Computed values

titanium mononitride (TiN) (space group P6$_{3}$/mmc), (10$\bar{1}$0) face, 10.1 Å film / GGA-PBEsol / DOS within ~0.2 eV of E$_{F}$ 0.421 states/eV per atom
HfZrCN (space group R3m), (11-20) surface, 4.9 Å film / vdW-DF (remark: doubtful: it includes the strain energy of another functional's geometry) / γ$_{surf}$ 3.23 J/m²
SnSb$_{2}$Te$_{4}$, point defect In$_\text{Sn}$ in a sheet, 1 in 4 / r²SCAN / work function Φ 4.66 eV
SrPSe$_{3}$, sheet / MS2 / VBM depth below vacuum 6.10 eV
SnSi$_{2}$Ge$_{3}$ (space group P3m1), (11$\bar{2}$0) face, 6.1 Å film, hydrogen-capped / PET-OMat-S (machine-learned potential) / surface energy γ relative to the bulk crystal and gas-phase H$_{2}$ 0.137 J/m²
GaAl$_{2}$PAs$_{2}$ (space group Cm), neutral point defect V$_\text{Al}$ (next to 2 As and 2 P), 36-atom cell / r²SCAN / avg. 1NN radial relaxation around the defect (+ outward, − inward) -0.037 Å / maximum atomic displacement in the host lattice 0.123 Å
δ′-dititanium nitride / GGA-PBEsol / DOS within ~0.4 eV of E$_{F}$ 0.482 states/eV per atom
CoAl$_{3}$ (space group Pm$\bar{3}$m), (111) face, 10.9 Å film / GGA-PBE / work function Φ 4.27 eV
C49 hafnium disilicide, neutral point defect V$_\text{Si}$ (next to 6 Hf and 2 Si), 30-atom cell / optB88-vdW / DOS within ~0.4 eV of E$_{F}$ 0.241 states/eV per atom
Cu$_{4}$Al (space group R$\bar{3}$m), (0001) face, 10.4 Å film / WC (remark: doubtful) / electronic DOS g(E$_{F}$) 0.380 states/eV per atom
Pb$_{4}$SnTe$_{5}$ (space group R$\bar{3}$m), (11$\bar{2}$0) face, 4.5 Å film / GGA-PBEsol / electron affinity (EA) 3.71 eV
lithium cuprate (Li$_{2}$CuO$_{2}$) (space group Immm) / r²SCAN+D4 / max. atomic spin moment m$_{s}$ 0.597 μB [experimental value: ordered moment = 0.92 μB (for Cu, very low temperature)]
In3Ga2P3As2 (space group Cm), neutral As-on-In antisite (next to 1 As and 3 P), 30-atom cell / HSE06@PBE / computed widest band gap in the vicinity of the Fermi level 0.703 eV / computed energy separation between the highest filled and lowest empty states 0.703 eV
Ba$_{2}$HfZrO$_{6}$ (space group P4/mmm), point defect K$_\text{Ba}$, 12.5% K / revPBE (remark: doubtful: the moment doesn't fit the electron count, so bands are partly filled on this k-mesh) / total magnetization of the cell 0.525 μB / max. atomic spin moment m$_{s}$ 0.033 μB
Ga$_{3}$NAs$_{2}$ (space group I$\bar{4}$m2), (100) face, 7.6 Å film / PET-OMat-S (machine-learned potential) / γ$_{surf}$ 0.45 J/m²
TiMo (space group Cmmm), (010) face, 4.7 Å film / GGA-PBEsol / DOS within ~0.2 eV of E$_{F}$ 1.377 states/eV per atom
HZO (HfZrO$_{4}$) (space group Pc), neutral point defect Zr$_\text{Hf}$, 24-atom cell, from the pure elements / r²SCAN (remark: doubtful: it includes the strain energy of another functional's geometry) / formation energy 0.38 eV
CsCNS, (100) film, about 8 Å thick, with O for the outermost S / GGA-PBE / mean NN distance 1.761 Å / distance between the outermost atomic planes 5.996 Å / shortest interatomic distance between a substituted site and the remainder of the film 1.228 Å
Fe$_{2}$PtNi$_{9}$ (space group P$\bar{3}$m1), (0001) face, 18.6 Å film / GGA-PBE / mean NN distance 2.499 Å / slab thickness between the outermost nuclei 16.52 Å / closest atom–atom distance 2.464 Å
V3Al (space group Pm-3n), Zn substituting for Al, 1 in 8 / TPSS (remark: doubtful: it includes the strain energy of another functional's geometry) / ΔE$_{sub}$ 0.69 eV
β-Sn3N4 (space group P63/m), (0001) surface, 5.2 Å film / GGA-PBEsol / computed electronic band gap 0.00 eV [experimental value: bulk Sn3N4 (Fd-3m): band gap = 1.6 eV (powder, soft X-ray absorption and emission spectroscopy)]
CuPt-ordered In$_{2}$AsSb, point defect Te$_\text{Sb}$, 1 in 7 / GGA-PBE / DOS within ~0.4 eV of E$_{F}$ 0.116 states/eV per atom
Co$_{5}$Ge$_{2}$Si$_{3}$ (space group P4/mmm), (101) face, 10.8 Å film / GGA-PBEsol / DOS within ~0.2 eV of E$_{F}$ 0.619 states/eV per atom / spin polarisation of the electronic states near the Fermi level 1.46 % / max. atomic spin moment m$_{s}$ 0.612 μB
TiB (space group Pnma), (001) surface, 11.3 Å film / r²SCAN / DOS within ~0.2 eV of E$_{F}$ 0.601 states/eV per atom
delta′-niobium mononitride (space group P6$_{3}$/mmc), neutral point defect V$_\text{N}$, 36-atom cell / GGA-PBEsol / avg. 1NN radial relaxation around the defect (+ outward, − inward) 0.009 Å / maximum atomic displacement in the host lattice 0.043 Å
TlSe-type indium monotelluride / DFT-LDA / cell volume per atom 30.1 Å³ per atom [experimental value: InTe (Fm-3m): volume = 29.22 Å³/atom (diffraction)]
hexagonal nickel monosulfide, (11$\bar{2}$0) face, 8.5 Å film / PET-OMAD-S (machine-learned potential) / γ$_{surf}$ 0.53 J/m²
Ag3In (space group C2/m), (100) surface, 10.1 Å film / optB88-vdW / computed electronic band gap 0.00 eV
half-Heusler MnPtSn, point defect Zn$_\text{Mn}$, 1 in 8 / r²SCAN / DOS within ~0.4 eV of E$_{F}$ 0.471 states/eV per atom / spin polarisation of the electronic states near the Fermi level -18.30 % / total magnetization of the cell 27.91 μB / max. atomic spin moment m$_{s}$ 4.091 μB
GeCSi6 (space group R3) / LAK / DOS within ~0.4 eV of E$_{F}$ 0.091 states/eV per atom
GaAlAs$_{2}$ (space group Pmn2$_{1}$), (100) face, 8.1 Å film / PW91 / VBM depth below vacuum 5.41 eV
zinc-blende gallium(III) arsenide, point defect Hg$_\text{Ga}$, 1 in 16 / GGA-PBE / cell parameter a 5.791 Å / ⟨d$_{NN}$⟩ (dopant site, 4-fold coordination) 2.621 Å / ΔV/V (per-atom volumes) 1.210 %